First-principles data

* rhombohedral Ba1 Bi2 Hf1 in R$\bar{3}$m, #166: r2SCAN+rVV10 (remark: metallic, and in good metals electrons carry most of the heat) bulk over shear modulus 1.83, longitudinal sound speed 3.11 km/s, transverse sound speed 1.75 km/s, mean sound speed 1.95 km/s, Debye temperature 180 K, minimum lattice thermal conductivity 0.35 W/(m K)
* Ca3NiIn3Sn2 in P-62m: r2SCAN (remark: metallic, and in good metals electrons carry most of the heat) bulk over shear modulus 1.48, longitudinal sound speed 4.24 km/s, transverse sound speed 2.53 km/s, mean sound speed 2.80 km/s, Debye temperature 286 K, minimum lattice thermal conductivity 0.61 W/(m K)
* Ba2Ca4Bi3F2 in I4/mmm: r2SCAN+rVV10 (remark: metallic, and in good metals electrons carry most of the heat) bulk over shear modulus 1.52, longitudinal sound speed 3.64 km/s, transverse sound speed 2.16 km/s, mean sound speed 2.39 km/s, Debye temperature 230 K, minimum lattice thermal conductivity 0.46 W/(m K)
* hexagonal N1 Si3 Ta5 in P6$_{3}$/mcm, #193: r2SCAN (remark: metallic, and in good metals electrons carry most of the heat) bulk over shear modulus 1.80, longitudinal sound speed 5.70 km/s, transverse sound speed 3.22 km/s, mean sound speed 3.58 km/s, Debye temperature 439 K, minimum lattice thermal conductivity 1.1 W/(m K)
* orthorhombic Al1 Zn2 Zr2 in Cmmm, #65: r2SCAN (remark: metallic, and in good metals electrons carry most of the heat) bulk over shear modulus 1.62, longitudinal sound speed 5.71 km/s, transverse sound speed 3.32 km/s, mean sound speed 3.68 km/s, Debye temperature 420 K, minimum lattice thermal conductivity 1.0 W/(m K)
* orthorhombic H4 N6 in Pcca, #54: r2SCAN+rVV10 bulk over shear modulus 3.04, longitudinal sound speed 4.61 km/s, transverse sound speed 2.21 km/s, mean sound speed 2.48 km/s, Debye temperature 355 K, minimum lattice thermal conductivity 1.2 W/(m K)
* orthorhombic Hf1 Si1 Zr1 in Ima2, #46: r2SCAN (remark: metallic, and in good metals electrons carry most of the heat) bulk over shear modulus 1.36, longitudinal sound speed 5.64 km/s, transverse sound speed 3.44 km/s, mean sound speed 3.80 km/s, Debye temperature 424 K, minimum lattice thermal conductivity 0.98 W/(m K)
* orthorhombic S3 Sc1 Y1 in Pnma, #62: r2SCAN bulk over shear modulus 2.09, longitudinal sound speed 6.08 km/s, transverse sound speed 3.29 km/s, mean sound speed 3.67 km/s, Debye temperature 394 K, minimum lattice thermal conductivity 0.92 W/(m K)
* YVW2O8 in P2/c: r2SCAN+U bulk over shear modulus 2.70, longitudinal sound speed 5.98 km/s, transverse sound speed 2.98 km/s, mean sound speed 3.34 km/s, Debye temperature 436 K, minimum lattice thermal conductivity 1.3 W/(m K)
* monoclinic Ca3 Cu1 Si3 in C2/m, #12: r2SCAN (remark: metallic, and in good metals electrons carry most of the heat) bulk over shear modulus 1.29, longitudinal sound speed 6.23 km/s, transverse sound speed 3.85 km/s, mean sound speed 4.24 km/s, Debye temperature 455 K, minimum lattice thermal conductivity 1.0 W/(m K)
* ScAg2Si2 in I4/mmm: r2SCAN (remark: metallic, and in good metals electrons carry most of the heat) bulk over shear modulus 2.52, longitudinal sound speed 5.27 km/s, transverse sound speed 2.68 km/s, mean sound speed 3.01 km/s, Debye temperature 345 K, minimum lattice thermal conductivity 0.88 W/(m K)
* ZrNb2Ge2 in P4/mbm: r2SCAN (remark: metallic, and in good metals electrons carry most of the heat) bulk over shear modulus 1.63, longitudinal sound speed 6.18 km/s, transverse sound speed 3.59 km/s, mean sound speed 3.99 km/s, Debye temperature 457 K, minimum lattice thermal conductivity 1.1 W/(m K)
* monoclinic Rb$_{2}$C$_{6}$O$_{4}$Br$_{2}$·2H$_{2}$O in P2$_{1}$/c, #14: r2SCAN+rVV10 bulk over shear modulus 2.03, longitudinal sound speed 3.49 km/s, transverse sound speed 1.90 km/s, mean sound speed 2.12 km/s, Debye temperature 264 K, minimum lattice thermal conductivity 0.71 W/(m K)
* Ta5NbW4 in P4/mmm: r2SCAN (remark: metallic, and in good metals electrons carry most of the heat) bulk over shear modulus 3.86, longitudinal sound speed 4.35 km/s, transverse sound speed 1.91 km/s, mean sound speed 2.16 km/s, Debye temperature 250 K, minimum lattice thermal conductivity 0.69 W/(m K)
* monoclinic As2 P3 Sb1 Y6 in C2/m, #12: r2SCAN (remark: metallic, and in good metals electrons carry most of the heat) bulk over shear modulus 1.46, longitudinal sound speed 5.56 km/s, transverse sound speed 3.33 km/s, mean sound speed 3.68 km/s, Debye temperature 377 K, minimum lattice thermal conductivity 0.80 W/(m K)
* orthorhombic Cs2 O3 Pb1 in Cmcm, #63: r2SCAN bulk over shear modulus 3.33, longitudinal sound speed 3.04 km/s, transverse sound speed 1.41 km/s, mean sound speed 1.59 km/s, Debye temperature 167 K, minimum lattice thermal conductivity 0.41 W/(m K)
* rhombohedral As3 Cd4 K1 in R$\bar{3}$m, #166: r2SCAN+rVV10 bulk over shear modulus 1.86, longitudinal sound speed 3.52 km/s, transverse sound speed 1.97 km/s, mean sound speed 2.19 km/s, Debye temperature 221 K, minimum lattice thermal conductivity 0.47 W/(m K)
* CoPt3Se8 in R-3m: r2SCAN+rVV10 (remark: metallic, and in good metals electrons carry most of the heat) bulk over shear modulus 3.31, longitudinal sound speed 3.01 km/s, transverse sound speed 1.40 km/s, mean sound speed 1.57 km/s, Debye temperature 169 K, minimum lattice thermal conductivity 0.42 W/(m K)
* rhombohedral Ba1 Ca2 Ga2 Zn2 in R$\bar{3}$m, #166: r2SCAN (remark: metallic, and in good metals electrons carry most of the heat) bulk over shear modulus 1.53, longitudinal sound speed 3.84 km/s, transverse sound speed 2.27 km/s, mean sound speed 2.51 km/s, Debye temperature 250 K, minimum lattice thermal conductivity 0.52 W/(m K)
* skutterudite LaOs$_{4}$P$_{12}$: r2SCAN (remark: metallic, and in good metals electrons carry most of the heat) bulk over shear modulus 1.55, longitudinal sound speed 6.62 km/s, transverse sound speed 3.90 km/s, mean sound speed 4.33 km/s, Debye temperature 514 K, minimum lattice thermal conductivity 1.3 W/(m K); vs measured: Debye temperature = 482 K (polycrystal, calorimetric, relaxation calorimetry)
* orthorhombic Ca1 Zn1 in Pnma, #62: r2SCAN (remark: metallic, and in good metals electrons carry most of the heat) bulk over shear modulus 2.62, longitudinal sound speed 3.91 km/s, transverse sound speed 1.97 km/s, mean sound speed 2.21 km/s, Debye temperature 221 K, minimum lattice thermal conductivity 0.49 W/(m K)
* orthorhombic Ag3 Al8 Ba3 in Immm, #71: r2SCAN (remark: metallic, and in good metals electrons carry most of the heat) bulk over shear modulus 1.54, longitudinal sound speed 4.46 km/s, transverse sound speed 2.63 km/s, mean sound speed 2.91 km/s, Debye temperature 298 K, minimum lattice thermal conductivity 0.64 W/(m K)
* cubic Ga1 Ir1 Mg1 Rh1 in F$\bar{4}$3m, #216: r2SCAN (remark: metallic, and in good metals electrons carry most of the heat) bulk over shear modulus 1.90, longitudinal sound speed 5.31 km/s, transverse sound speed 2.95 km/s, mean sound speed 3.29 km/s, Debye temperature 407 K, minimum lattice thermal conductivity 1.1 W/(m K)
* monoclinic Bi1 Se4 Te1 in P2/m, #10: r2SCAN+rVV10 (remark: metallic, and in good metals electrons carry most of the heat) bulk over shear modulus 3.17, longitudinal sound speed 2.78 km/s, transverse sound speed 1.31 km/s, mean sound speed 1.48 km/s, Debye temperature 145 K, minimum lattice thermal conductivity 0.33 W/(m K)